Simulation summary

Formula  Symmetry  Functional  Mean atomic volume [A^3/atom]  observed
Cd₂Ca₂P₂Te  R-3m, rhombohedral  r2SCAN+rVV10  24.7  -
ReCaSrC₂  Pnma, orthorhombic  DFT (r2SCAN)  19.8  -
BaMg2As2  I4/mmm  HSEsol  25.1  -
BeLi₄N₂  R-3m, rhombohedral  DFT (r2SCAN)  9.2  -
Gd2Fe2SiC  Immm  DFT (r2SCAN)  17.6  -
ThIn  P-62m  DFT (r2SCAN)  33.2  ThIn (Pbcm): volume = 29.22 Å³/atom (diffraction)
CoCuTl₂Cl₆  I4/m, tetragonal  r2SCAN+U+rVV10  23.0  -
Rh₃Th₂Si₅  Ibam, orthorhombic  DFT (r2SCAN)  17.2  -
In₃Mg₅Tm  Amm2, orthorhombic  DFT (r2SCAN)  23.3  -
IO3  C2/m  r2SCAN+rVV10  13.8  -
WMoCl6  P-31m  r2SCAN+U+rVV10  25.4  -
Os₂Rb₂O₉  R-3m, rhombohedral  DFT (r2SCAN)  20.6  -
Na₂C₃O₆  C2/m, monoclinic  hybrid DFT (HSE06)  15.7  -
Pd₅La  P6/mmm, hexagonal  DFT-PBE  18.9  volume = 17.97 Å³/atom (diffraction)
inverse spinel cadmium indate  Imma, orthorhombic  DFT (r2SCAN)  13.8  CdIn2O4 (Fd-3m): volume = 13.75 Å³/atom (diffraction)
Cs₅SbBrCl  R3m, rhombohedral  r2SCAN+rVV10  51.0  -